Computed values

Q: What does DFT-HSE06 give for Co2NiCu intermetallic [R3m, no. 160]?
A: The net spin moment is 1.15 μB per atom.

Task: estimate the MGGAC result for BaFeCuGa5 intermetallic [C2/m, no. 12].
Answer: net spin moment 0.25 μB per atom

Task: estimate the DFT (LDA) result for a (100) slab of Co4Ni5 intermetallic [I4/mmm, no. 139] (3.7 Å film).
Answer: net spin moment 1.17 μB per atom

Q: What does DFT-HSE06 give for the (10-10) surface of TiMn2O6 [P-31m] (4.1 Å film) (remark: not the ground state)?
A: The net spin moment is 0.67 μB per atom.

Task: estimate the DFT-HSE06 result for a (10-10) slab of PdNi5 intermetallic [P-62m, no. 189] (11.3 Å film).
Answer: net spin moment 0.79 μB per atom

Task: estimate the rVV10 result for an ultrathin sheet of Ti3VTe8 (titanium vanadium telluride) [R-3m, no. 166] (1 layer).
Answer: net spin moment 0.10 μB per atom

Q: What does DFT-PBEsol give for a (10-10) slab of HfCrP (hafnium chromium phosphide) [P-62m, no. 189] (5.7 Å film)?
A: The net spin moment is 0.47 μB per atom.

Task: estimate the OFR2 result for orthorhombic TiGdO3 (remark: doubtful).
Answer: net spin moment 1.20 μB per atom
Experimentally, TiGdO3 (Pnma) has a saturation moment per atom of 1.216 μB (single crystal, 5 K, vibrating-sample magnetometry at 9 T).

Task: estimate the DFT-r2SCAN result for a (0001) slab of TaNb2Co9 intermetallic [R-3m, no. 166] (6.2 Å film).
Answer: net spin moment 0.72 μB per atom

Task: estimate the DFT-PBEsol result for a (100) slab of HfVO4 (hafnium vanadium oxide) [Pmmm, no. 47] (7.7 Å film).
Answer: net spin moment 0.17 μB per atom

Task: estimate the DFT-PBEsol result for a (10-10) slab of NaTl2CrCl6 (sodium thallium chromium chloride) [P-3m1, no. 164] (17.9 Å film).
Answer: net spin moment 0.30 μB per atom

Q: What does DFT-HSE06 give for perovskite ScGdO3?
A: The net spin moment is 1.40 μB per atom.

Q: What does DFT-r2SCAN give for a (100) slab of USiSe [I4/mmm, no. 139] (3.9 Å film)?
A: The net spin moment is 0.66 μB per atom.

Task: estimate the DFT-PBEsol result for a (110) slab of ScCoCuIn intermetallic [F-43m, no. 216] (8.8 Å film).
Answer: net spin moment 0.00 μB per atom

Task: estimate the DFT-PBEsol result for the (110) surface of Mn4CuAl5 [P4/mmm] (3.9 Å film).
Answer: net spin moment 1.01 μB per atom

Q: What does mTASK give for PrAlH6 (praseodymium aluminum hydride) [R-3m, no. 166]?
A: The net spin moment is 0.25 μB per atom.